Na7PbLi8S8 (space group Cm), middle pair by DFT-HSE06 -> calculated largest eigenvalue gap in the neighborhood of the Fermi level 1.708 eV, calculated energy of the lowest unoccupied state relative to the highest occupied state 1.592 eV, pair binding energy (negative = bound) -0.803 eV
LiCdInSe3 (space group Cm) by DFT-HSE06 -> calculated largest eigenvalue gap in the neighborhood of the Fermi level 2.007 eV, calculated energy of the lowest unoccupied state relative to the highest occupied state 2.007 eV
AgAlSTe (space group I212121), Br_Te, 1 in 8 by DFT-HSE06 -> calculated largest eigenvalue gap in the neighborhood of the Fermi level 1.474 eV, calculated energy of the lowest unoccupied state relative to the highest occupied state 0.000 eV
K7NbAs4 (space group Pmn21), Ca_K (3-fold site), 1 in 14 by HISS -> calculated largest eigenvalue gap in the neighborhood of the Fermi level 0.875 eV, calculated energy of the lowest unoccupied state relative to the highest occupied state 0.824 eV, net spin magnetization integrated over the cell 1 μB, largest atomic spin magnetic moment 0.079 μB; vs lab value: undoped K7NbAs4 (Pmn21): band gap = 1.8 eV
baddeleyite-type titanium dioxide by DFT (LDA) -> calculated largest eigenvalue gap in the neighborhood of the Fermi level 2.168 eV, calculated energy of the lowest unoccupied state relative to the highest occupied state 2.168 eV; vs lab value: TiO2 (phase not stated): band gap = 3.0 eV (298 K)
RbZn4P3 (space group R-3m) by DD-r2SCANH -> calculated largest eigenvalue gap in the neighborhood of the Fermi level 1.255 eV, calculated energy of the lowest unoccupied state relative to the highest occupied state 1.255 eV
LiSc2NbN4 (space group Fmm2) by MN15-L -> calculated largest eigenvalue gap in the neighborhood of the Fermi level 1.155 eV, calculated energy of the lowest unoccupied state relative to the highest occupied state 1.155 eV
tantalum pentoxide (Ta2O5) (space group Cmmm), Y_Ta, 1 in 8 by DD-r2SCANH -> calculated largest eigenvalue gap in the neighborhood of the Fermi level 3.050 eV, calculated energy of the lowest unoccupied state relative to the highest occupied state 0.993 eV, net spin magnetization integrated over the cell 2 μB, largest atomic spin magnetic moment 0.625 μB; vs lab value: undoped Ta2O5 (phase not stated): band gap = 4.0 eV (approximate)
K2Y4Cu4Se9 (space group C2/m) by SG4 -> calculated largest eigenvalue gap in the neighborhood of the Fermi level 0.639 eV, calculated energy of the lowest unoccupied state relative to the highest occupied state 0.639 eV
Sr2CuO2At (space group R-3m) by DFT-PBEsol -> calculated largest eigenvalue gap in the neighborhood of the Fermi level 2.144 eV, calculated energy of the lowest unoccupied state relative to the highest occupied state 2.144 eV
ordered In0.375Ga0.25Al0.375P (space group Cm), Hg_Ga (site 1 of 2), 1 in 4 by DFT-PBEsol -> calculated largest eigenvalue gap in the neighborhood of the Fermi level 1.035 eV, calculated energy of the lowest unoccupied state relative to the highest occupied state 0.000 eV
NbCl2I2 (space group Immm), neutral I_Cl, 40-atom cell by DD-r2SCANH -> calculated largest eigenvalue gap in the neighborhood of the Fermi level 2.254 eV, calculated energy of the lowest unoccupied state relative to the highest occupied state 2.254 eV
CsAuCdTe2 (space group C2/m), I substituting for Te, 1 in 12 by DFT-HSE06 (remark: doubtful: the cells may differ in a second way, such as a distortion that only some of them made, so their differences needn't come from the stated change) -> calculated largest eigenvalue gap in the neighborhood of the Fermi level 1.988 eV
ordered Sn0.5Ge0.5Se0.5Te0.5 (space group Cm), P_Se, 1 in 9 by DFT-HSE06 -> calculated largest eigenvalue gap in the neighborhood of the Fermi level 0.213 eV, calculated energy of the lowest unoccupied state relative to the highest occupied state 0.000 eV
RbTl2InBr4 (space group P2/m), neutral Tl-on-Br antisite (next to 1 In, 2 Rb and 3 Tl), 32-atom cell by DFT-PBEsol (remark: doubtful: the moment doesn't fit the electron count, so bands are partly filled on this k-mesh) -> calculated largest eigenvalue gap in the neighborhood of the Fermi level 1.204 eV, calculated energy of the lowest unoccupied state relative to the highest occupied state 0.000 eV
PbSnS2 (space group P3m1) by HLE17 -> calculated largest eigenvalue gap in the neighborhood of the Fermi level 0.817 eV, calculated energy of the lowest unoccupied state relative to the highest occupied state 0.817 eV; vs lab value: PbSnS2 (Pnma): optical gap = 1.05 eV
Cs4AuH3 (space group Pmmm), Zn_Au, 1 in 4 by DFT (LDA) -> calculated largest eigenvalue gap in the neighborhood of the Fermi level 0.945 eV, calculated energy of the lowest unoccupied state relative to the highest occupied state 0.000 eV
AcFePb2O6 (space group R3) by HISS -> calculated largest eigenvalue gap in the neighborhood of the Fermi level 2.447 eV, calculated energy of the lowest unoccupied state relative to the highest occupied state 2.447 eV, largest atomic spin magnetic moment 4.235 μB
Ca2BiSbO6 (space group R-3), As substituting for Sb, 1 in 4 by DFT-HSE06 -> calculated largest eigenvalue gap in the neighborhood of the Fermi level 3.282 eV, calculated energy of the lowest unoccupied state relative to the highest occupied state 3.282 eV
Li2BaSiTe4 (space group I-42m), Se_Te, 1 in 16 by PBEsol+D3(BJ) -> calculated largest eigenvalue gap in the neighborhood of the Fermi level 0.758 eV, calculated energy of the lowest unoccupied state relative to the highest occupied state 0.758 eV
MnGeCl4 (space group C2/m), neutral H interstitial, 36-atom cell by DD-r2SCANH -> calculated largest eigenvalue gap in the neighborhood of the Fermi level 4.066 eV, calculated energy of the lowest unoccupied state relative to the highest occupied state 0.885 eV, net spin magnetization integrated over the cell 29 μB, largest atomic spin magnetic moment 4.594 μB
ordered In0.25Al0.75P (space group Pc), neutral Al_In, 32-atom cell by DFT-r2SCAN -> calculated largest eigenvalue gap in the neighborhood of the Fermi level 2.151 eV, calculated energy of the lowest unoccupied state relative to the highest occupied state 2.151 eV
BaYAgSSe2 (space group Cmcm), Sb_Se, 1 in 12 by DFT-HSE06 (remark: doubtful) -> calculated largest eigenvalue gap in the neighborhood of the Fermi level 1.119 eV, net spin magnetization integrated over the cell 1 μB, largest atomic spin magnetic moment 0.299 μB
orthorhombic copper germanate, Au_Ge, 1 in 6 by DFT-HSE06 (remark: not the ground state; doubtful: the cells may be in different spin or electronic states, so their differences needn't come from the stated change) -> calculated largest eigenvalue gap in the neighborhood of the Fermi level 1.537 eV, calculated energy of the lowest unoccupied state relative to the highest occupied state 1.348 eV, net spin magnetization integrated over the cell 3 μB; vs lab value: undoped CuGeO3 (orthorhombic chain germanate, Pmma): band gap = 3.5 eV (optical absorption)
lithium sulfate (Li2SO4) (space group Cmcm) by r2SCANh -> calculated largest eigenvalue gap in the neighborhood of the Fermi level 8.054 eV, calculated energy of the lowest unoccupied state relative to the highest occupied state 8.054 eV
BaTiO3 (space group C2221), Pb substituting for Ti (site 1 of 2), 1 in 6 by DFT-PBEsol -> calculated largest eigenvalue gap in the neighborhood of the Fermi level 2.087 eV, calculated energy of the lowest unoccupied state relative to the highest occupied state 2.087 eV; vs lab value: undoped BaTiO3 (P4mm): band gap = 3.3 eV
zinc oxide (ZnO) (space group F-43m), Br_O, 1 in 16 by DFT (LDA) -> calculated largest eigenvalue gap in the neighborhood of the Fermi level 0.590 eV, calculated energy of the lowest unoccupied state relative to the highest occupied state 0.000 eV; vs lab value: undoped ZnO (zinc blende, F-43m): band gap = 3.27 eV
stannite-type Cu2CdSnTe4, Fe_Cd, 1 in 4 by DFT-HSE06 -> calculated largest eigenvalue gap in the neighborhood of the Fermi level 0.471 eV, calculated energy of the lowest unoccupied state relative to the highest occupied state 0.471 eV, net spin magnetization integrated over the cell 4 μB, largest atomic spin magnetic moment 3.565 μB
Al7P3As4 (space group P1), Sb substituting for As (site 4 of 4), 1 in 8 by DFT-HSE06 -> calculated largest eigenvalue gap in the neighborhood of the Fermi level 1.878 eV, calculated energy of the lowest unoccupied state relative to the highest occupied state 1.878 eV
MgCd6Te7 (space group Cm), Ga_Cd (site 3 of 3), 1 in 12 by DFT-r2SCAN -> calculated largest eigenvalue gap in the neighborhood of the Fermi level 0.975 eV, calculated energy of the lowest unoccupied state relative to the highest occupied state 0.000 eV
PbCd5S3Te3 (space group Cm), neutral v_S (site 2 of 3), 36-atom cell by DFT-HSE06 -> calculated largest eigenvalue gap in the neighborhood of the Fermi level 1.657 eV, calculated energy of the lowest unoccupied state relative to the highest occupied state 1.657 eV
Ba2OTe (space group P4/nmm), Sb_Te, 12.5% Sb by DD-RSH-CAM (remark: doubtful) -> calculated largest eigenvalue gap in the neighborhood of the Fermi level 1.308 eV; vs lab value: undoped Ba2OTe (P4/nmm): optical gap = 3.0 eV (approximate value)